Calculated properties

Cs3Ag2LaF9 (P-3m1); HSE; theoretical electronic band gap: 0.38 eV
triclinic F6NbV (P-1, No. 2); GW (G0W0@r2SCAN); theoretical electronic band gap: 0.95 eV
AgCuHgSiS4 (I-4); GW (G0W0@r2SCAN); theoretical electronic band gap: 1.42 eV
orthorhombic BaLa2O10Ti3 (Cmcm, No. 63); GW (G0W0@r2SCAN); theoretical electronic band gap: 3.75 eV [experiment: BaLa2O10Ti3 (C222): band gap 3.33 eV (powder, diffuse reflectance)]
skutterudite cobalt triantimonide, structure relaxed at the r²SCAN level; G0W0@HSE06; theoretical electronic band gap: 0.74 eV [experiment: band gap 0.03 eV (skutterudite, ultraviolet photoemission spectroscopy)]
monoclinic Cl3I2Rb6 (C2/m, No. 12); HSE; theoretical electronic band gap: 0.60 eV
monoclinic CrNO (C2/m, No. 12); HSE; theoretical electronic band gap: 1.23 eV
monoclinic Ca2MnO6Sc (P21/c, No. 14); HSE; theoretical electronic band gap: 0.40 eV